DFT results

Within r²SCAN, hexagonal GaP (remark: without LO-TO splitting) is found to have an ω_max(Γ) of 375 1/cm. In the lab, GaP (zinc blende, F-43m) shows a highest zone-centre phonon of 367 cm⁻¹ (Raman spectroscopy).
Within r²SCAN, CuBiF4 in Cmmm (remark: without LO-TO splitting) is found to have an ω_max(Γ) of 431 1/cm.
Within PET-OMAD-S (machine-learned potential), Li6SiWSe8 in P-42m (remark: without LO-TO splitting) is found to have an ω_max(Γ) of 451 1/cm.
AlPS4 in I222 (+0.8% biaxial strain in the (001) plane) was studied in LDA (remark: without LO-TO splitting), where its ω_max(Γ) equals 583 1/cm.
Cd2AsF in P-6m2 was studied in PBE (remark: without LO-TO splitting), where its ω_max(Γ) equals 231 1/cm.
CuZnW2O8 in P2 was studied in PET-OMAD-S (machine-learned potential) (remark: without LO-TO splitting), where its ω_max(Γ) equals 843 1/cm.
Ba2ZnTeO6 in Fm-3m (-2% biaxial strain in the (001) plane) was studied in PBEsol (remark: without LO-TO splitting), where its ω_max(Γ) equals 701 1/cm.
Within optB88-vdW, PtNiAl2 in P4/mmm (+3.38% shear strain between [010] and [001]) (remark: without LO-TO splitting) is found to have an ω_max(Γ) of 373 1/cm.
Li7TaS6 in R3 was studied in MACE-MPA-0 (machine-learned potential) (remark: without LO-TO splitting), where its ω_max(Γ) equals 399 1/cm.
Within r²SCAN+D3(BJ)-ATM, InS in P63mc (remark: without LO-TO splitting) is found to have an ω_max(Γ) of 295 1/cm. In experiments on InS (Pnnm), the highest zone-centre phonon is 317.6 cm⁻¹ (single crystal, 300 K, Raman scattering).
Within PBEsol, Ti2ZnSn in Pmmm (at 4.5 GPa) (remark: without LO-TO splitting) is found to have an ω_max(Γ) of 283 1/cm.
InGa3Al2N6 in Cm was studied in PET-OMat-S+D3(BJ) (machine-learned potential) (remark: without LO-TO splitting), where its ω_max(Γ) equals 748 1/cm.
NbSi in Cmmm was studied in PBEsol (remark: without LO-TO splitting), where its ω_max(Γ) equals 408 1/cm.
SrCaTi2O6 in I-42m (-3.6% biaxial strain in the (001) plane, other dimensions held) was studied in r²SCAN (remark: without LO-TO splitting), where its ω_max(Γ) equals 902 1/cm.
cubic SrTiO3 in Pm-3m (at 6 GPa) was studied in PBEsol (remark: without LO-TO splitting), where its ω_max(Γ) equals 570 1/cm. When SrTiO3 (cubic perovskite, Pm-3m) at ambient pressure is measured, the highest zone-centre phonon is 546 cm⁻¹ (earlier experimental reports).
Pb2HfTiO6 in P4mm was studied in SevenNet-l3i5+D3(BJ) (machine-learned potential) (remark: without LO-TO splitting), where its ω_max(Γ) equals 761 1/cm.
Ga4PAs2Sb in Pm was studied in PET-MAD-S 1.6 (machine-learned potential) (remark: without LO-TO splitting), where its ω_max(Γ) equals 336 1/cm.
Within PET-OMat-S (machine-learned potential), K4CuCrS4 in I222 (remark: without LO-TO splitting) is found to have an ω_max(Γ) of 325 1/cm.
VWO5 in I4mm was studied in SevenNet-l3i5 (machine-learned potential) (remark: without LO-TO splitting), where its ω_max(Γ) equals 968 1/cm.
Within PBEsol, MgS2 in R-3m (+3% shear strain between [0001] and [1-100]) (remark: without LO-TO splitting) is found to have an ω_max(Γ) of 508 1/cm.
Within PBEsol, TiSn in P63/mmc (remark: without LO-TO splitting) is found to have an ω_max(Γ) of 280 1/cm.
BN in Fmm2 (+2% uniaxial strain along [010]) was studied in GFN1-xTB (tight binding) (remark: without LO-TO splitting), where its ω_max(Γ) equals 1255 1/cm. Measurements on unstrained BN (hexagonal, P63/mmc) find a highest zone-centre phonon of 1370 cm⁻¹ (Lorentz oscillator parameters from literature infrared data).
Within PBEsol, rock-salt ScS (+2% biaxial strain in the (001) plane) (remark: without LO-TO splitting) is found to have an ω_max(Γ) of 338 1/cm.
Within SevenNet-l3i5 (machine-learned potential), Au2AgGa in P-6m2 (remark: doubtful: it relaxed to a cell whose proportions differ from the given one's by over 8%; without LO-TO splitting) is found to have an ω_max(Γ) of 176 1/cm.
Within PET-OMat-S (machine-learned potential), PbBi2Te4 in I-4m2 (remark: without LO-TO splitting) is found to have an ω_max(Γ) of 109 1/cm.
LuYAl2O6 in I-42m was studied in SevenNet-0+D3(BJ) (machine-learned potential) (remark: without LO-TO splitting), where its ω_max(Γ) equals 798 1/cm.
Within PBE, Cd4S3Se in P3m1 (-1% biaxial strain in the (0001) plane) (remark: without LO-TO splitting) is found to have an ω_max(Γ) of 282 1/cm.
Within SevenNet-0 (machine-learned potential), InGaSb2 in P3m1 (+2% biaxial strain in the (0001) plane) (remark: without LO-TO splitting) is found to have an ω_max(Γ) of 164 1/cm.
Within PET-OMat-S (machine-learned potential), Ni2TeCS2 in P21 (remark: without LO-TO splitting) is found to have an ω_max(Γ) of 769 1/cm.
Within PBE, Mn6FeCu in Pm-3 (remark: doubtful; without LO-TO splitting) is found to have an ω_max(Γ) of 299 1/cm.
TiCrC2 in R-3m (-3.6% uniaxial strain along [0001]) was studied in r²SCAN (remark: without LO-TO splitting), where its ω_max(Γ) equals 759 1/cm.
Within PET-OMat-S (machine-learned potential), Li6SbPTe8 in Amm2 (remark: without LO-TO splitting) is found to have an ω_max(Γ) of 336 1/cm.